Simulation summary

DFT (PBE) run on TaNb2Si6 in C222 finished: lattice parameter along the a axis = 4.813 Å, b lattice parameter = 8.332 Å, lattice constant c = 6.610 Å, mass density = 6.706 g/cm^3, ⟨d_NN⟩ = 2.587 Å
DFT (PBEsol) run on In6Se7 in P21/m finished: lattice parameter along the a axis = 9.401 Å, b lattice parameter = 4.067 Å, lattice constant c = 17.50 Å, mass density = 6.270 g/cm^3, ⟨d_NN⟩ = 2.719 Å, angle between the a and c axes of the conventional cell = 100.6 degrees [measured: a = 9.433, b = 4.068 Å (300 K, powder X-ray diffraction, on the paper's own axes)]
DFT (PBEsol) run on ε-Cu3Sn in Pmmn, +2.4% biaxial strain in the (001) plane finished: lattice parameter along the a axis = 4.366 Å, b lattice parameter = 5.574 Å, lattice constant c = 4.624 Å, mass density = 9.130 g/cm^3, ⟨d_NN⟩ = 2.596 Å, d_min(Sn–first shell) = 2.683 Å [measured: Cu3Sn (Pmmn): a = 4.32, b = 5.49, c = 4.74 Å (diffraction, on the paper's own axes); unstrained Cu3Sn (orthorhombic Cu3Ti type, Pmmn): density = 8.9 g/cm³]
DFT (PBEsol) run on In2SiGeO7 in Cm, +1.6% uniaxial strain along [001] finished: lattice parameter along the a axis = 6.571 Å, b lattice parameter = 8.716 Å, lattice constant c = 4.926 Å, mass density = 5.325 g/cm^3, ⟨d_NN⟩ = 1.766 Å, d_min(O–first shell) = 1.614 Å
DFT-LDA run on magnesium metasilicate in No. 12, +1.5% biaxial strain in the (100) plane finished: lattice parameter along the a axis = 12.17 Å, b lattice parameter = 2.926 Å, lattice constant c = 5.652 Å, mass density = 3.378 g/cm^3, ⟨d_NN⟩ = 1.705 Å, d_min(Si–first shell) = 1.598 Å [measured: unstrained MgSiO3 (pyroxene): density = 3.21 g/cm³ (298 K, magnesium end-member)]
DFT (PBEsol) run on VHgPb3P4 in No. 215, at 6 GPa finished: lattice parameter along the a axis = 6.029 Å, mass density = 7.556 g/cm^3, ⟨d_NN⟩ = 2.479 Å, d_min(V–first shell) = 2.192 Å, longest V–X distance (X = first-shell neighbor) = 2.192 Å, change in cell volume = -8.702 %
r2SCAN meta-GGA run on Al2VTi3C2 in No. 156, +1% biaxial strain in the (0001) plane finished: lattice parameter along the a axis = 3.038 Å, lattice constant c = 13.51 Å, mass density = 4.192 g/cm^3, ⟨d_NN⟩ = 2.269 Å, d_min(Al–first shell) = 2.760 Å, longest Al–X distance (X = first-shell neighbor) = 3.038 Å
DFT (PBE) run on Ni2Co4Rh in No. 160, +1.5% biaxial strain in the (0001) plane finished: lattice parameter along the a axis = 2.586 Å, lattice constant c = 42.76 Å, mass density = 9.170 g/cm^3, ⟨d_NN⟩ = 2.494 Å, d_min(Rh–first shell) = 2.586 Å, longest Rh–X distance (X = first-shell neighbor) = 2.631 Å
DFT (PBEsol) run on ordered Hf0.5Ti0.5NbO4 in No. 35 finished: lattice parameter along the a axis = 6.731 Å, b lattice parameter = 6.736 Å, lattice constant c = 6.126 Å, mass density = 6.458 g/cm^3, ⟨d_NN⟩ = 2.013 Å, d_min(Nb–first shell) = 1.991 Å
DFT (PBE) run on SnPSe3 in No. 14 finished: lattice parameter along the a axis = 6.954 Å, b lattice parameter = 7.856 Å, lattice constant c = 12.03 Å, mass density = 4.723 g/cm^3, ⟨d_NN⟩ = 2.355 Å, angle between the a and c axes of the conventional cell = 124.2 degrees [measured: a = 6.81, b = 7.679, c = 11.706 Å (diffraction structure determination, on the paper's own axes), density = 5.056 g/cm³ (single crystal, calculated from X-ray cell)]
PBE+U run on CoMn3Mg3O8 in No. 12 finished: lattice parameter along the a axis = 10.41 Å, b lattice parameter = 6.077 Å, lattice constant c = 6.150 Å, angle between the a and c axes of the conventional cell = 126.1 degrees
DFT (PBEsol) run on NiFe3B2 in No. 42 finished: lattice parameter along the a axis = 4.164 Å, b lattice parameter = 7.036 Å, lattice constant c = 7.094 Å, mass density = 7.920 g/cm^3, ⟨d_NN⟩ = 2.118 Å
DFT (PBEsol) run on ordered Ta0.125Nb0.875N in No. 42, -1% uniaxial strain along [001] finished: lattice parameter along the a axis = 5.887 Å, b lattice parameter = 11.45 Å, lattice constant c = 10.06 Å, mass density = 9.247 g/cm^3, ⟨d_NN⟩ = 2.205 Å, d_min(Nb–first shell) = 2.203 Å
r2SCAN meta-GGA run on ordered Hf0.5Zr0.25Ti0.25O2 in No. 21, -0.8% uniaxial strain along [001] finished: lattice parameter along the a axis = 5.590 Å, b lattice parameter = 10.36 Å, lattice constant c = 5.531 Å, mass density = 6.469 g/cm^3, ⟨d_NN⟩ = 2.003 Å, d_min(Ti–first shell) = 1.955 Å
DFT (PBEsol) run on hexagonal InGaO3 in P63/mmc, +1.5% uniaxial strain along [0001] finished: lattice parameter along the a axis = 3.314 Å, lattice constant c = 12.24 Å, mass density = 6.631 g/cm^3, ⟨d_NN⟩ = 1.998 Å, d_min(In–first shell) = 2.195 Å, longest In–X distance (X = first-shell neighbor) = 2.195 Å [measured: unstrained InGaO3 (P63/mmc): a = 3.31, c = 12.039 Å (diffraction)]
PBE+U run on V2FeNaO7 in No. 13 finished: lattice parameter along the a axis = 8.900 Å, b lattice parameter = 4.992 Å, lattice constant c = 6.961 Å, angle between the a and c axes of the conventional cell = 112.4 degrees
DFT (PBEsol) run on PtH4 in No. 109, +1% biaxial strain in the (001) plane finished: lattice parameter along the a axis = 5.322 Å, lattice constant c = 5.488 Å, mass density = 8.507 g/cm^3, ⟨d_NN⟩ = 1.615 Å, d_min(Pt–first shell) = 1.563 Å, longest Pt–X distance (X = first-shell neighbor) = 1.836 Å
DFT (PBEsol) run on Ag3Li in No. 139, +1% biaxial strain in the (001) plane finished: lattice parameter along the a axis = 4.033 Å, lattice constant c = 7.942 Å, mass density = 8.500 g/cm^3, ⟨d_NN⟩ = 2.830 Å, d_min(Ag–first shell) = 2.830 Å, longest Ag–X distance (X = first-shell neighbor) = 2.851 Å
PBE+D3(BJ) run on S in P3121 finished: lattice parameter along the a axis = 4.327 Å, lattice constant c = 4.411 Å, mass density = 2.233 g/cm^3, ⟨d_NN⟩ = 2.077 Å, d_min(S–first shell) = 2.077 Å, longest S–X distance (X = first-shell neighbor) = 2.077 Å [measured: S (octahedral (orthorhombic), Fddd): density = 2.07 g/cm³ (273 K)]
DFT (PBE) run on Nb3Ru2N5 in No. 166 finished: lattice parameter along the a axis = 3.202 Å, lattice constant c = 35.29 Å, mass density = 8.761 g/cm^3, ⟨d_NN⟩ = 2.153 Å
DFT (PBEsol) run on SnMnAg2S4 in No. 121, -1% biaxial strain in the (001) plane finished: lattice parameter along the a axis = 5.507 Å, lattice constant c = 11.82 Å, mass density = 4.796 g/cm^3, ⟨d_NN⟩ = 2.403 Å, d_min(Ag–first shell) = 2.492 Å, longest Ag–X distance (X = first-shell neighbor) = 2.492 Å [measured: unstrained SnMnAg2S4 (agmantinite, orthorhombic, Pmn21): density = 4.574 g/cm³ (calculated from X-ray cell)]
r2SCAN meta-GGA run on ScP2S4I in No. 123, at 1.5 GPa finished: lattice parameter along the a axis = 4.402 Å, lattice constant c = 9.876 Å, mass density = 3.141 g/cm^3, ⟨d_NN⟩ = 2.402 Å, d_min(S–first shell) = 2.307 Å, longest S–X distance (X = first-shell neighbor) = 2.307 Å
DFT (PBEsol) run on Al2Ti5C3 in No. 166 finished: lattice parameter along the a axis = 3.045 Å, lattice constant c = 48.21 Å, mass density = 4.237 g/cm^3, ⟨d_NN⟩ = 2.242 Å [measured: a = 3.064, c = 48.23 Å (powder, X-ray diffraction)]
DFT (PBEsol) run on Ti4C3N in No. 166, -2.4% biaxial strain in the (0001) plane finished: lattice parameter along the a axis = 2.951 Å, lattice constant c = 29.96 Å, mass density = 5.325 g/cm^3, ⟨d_NN⟩ = 2.099 Å, d_min(N–first shell) = 2.120 Å, longest N–X distance (X = first-shell neighbor) = 2.120 Å
DFT (PBE) run on dolomite-type Mg0.5Cd0.5CO3, -0.5% biaxial strain in the (0001) plane finished: lattice parameter along the a axis = 4.822 Å, lattice constant c = 15.94 Å, mass density = 3.985 g/cm^3, ⟨d_NN⟩ = 1.483 Å, d_min(C–first shell) = 1.297 Å, longest C–X distance (X = first-shell neighbor) = 1.297 Å [measured: unstrained Mg0.5Cd0.5CO3 (R-3): a = 4.782, c = 15.697 Å (powder XRD)]
PBE+U run on CuGeVO4 in No. 63 finished: lattice parameter along the a axis = 5.612 Å, b lattice parameter = 8.780 Å, lattice constant c = 6.407 Å
DFT (PBE) run on CdSnO2, 2D sheet finished: lattice parameter along the a axis = 4.163 Å, ⟨d_NN⟩ = 2.232 Å, thickness d from the bottommost to the topmost atom = 1.741 Å
DFT-LDA run on Ag2NaPS4 in No. 121 finished: lattice parameter along the a axis = 5.965 Å, lattice constant c = 9.386 Å, mass density = 3.957 g/cm^3, ⟨d_NN⟩ = 2.243 Å, d_min(S–first shell) = 2.052 Å, longest S–X distance (X = first-shell neighbor) = 2.052 Å
DFT (PBE) run on Ga2NP in P3m1, -3% biaxial strain in the (0001) plane finished: lattice parameter along the a axis = 3.448 Å, lattice constant c = 5.984 Å, mass density = 4.971 g/cm^3, ⟨d_NN⟩ = 2.068 Å, d_min(N–first shell) = 1.974 Å, longest N–X distance (X = first-shell neighbor) = 2.073 Å
DFT (PBEsol) run on ZnNi2La in No. 194, -1.2% biaxial strain in the (0001) plane finished: lattice parameter along the a axis = 5.132 Å, lattice constant c = 16.36 Å, mass density = 8.593 g/cm^3, ⟨d_NN⟩ = 2.599 Å, d_min(La–first shell) = 2.878 Å, longest La–X distance (X = first-shell neighbor) = 3.352 Å
DFT (PBE) run on VTa3O8 in No. 10, -1% biaxial strain in the (001) plane finished: lattice parameter along the a axis = 4.786 Å, b lattice parameter = 2.970 Å, lattice constant c = 9.825 Å, mass density = 8.584 g/cm^3, ⟨d_NN⟩ = 1.989 Å, d_min(Ta–first shell) = 1.911 Å
DFT (PBEsol) run on Ti2ZrPb3O9 in No. 6 finished: lattice parameter along the a axis = 5.785 Å, b lattice parameter = 3.967 Å, lattice constant c = 8.938 Å, mass density = 8.003 g/cm^3, ⟨d_NN⟩ = 2.024 Å, angle between the a and c axes of the conventional cell = 105.5 degrees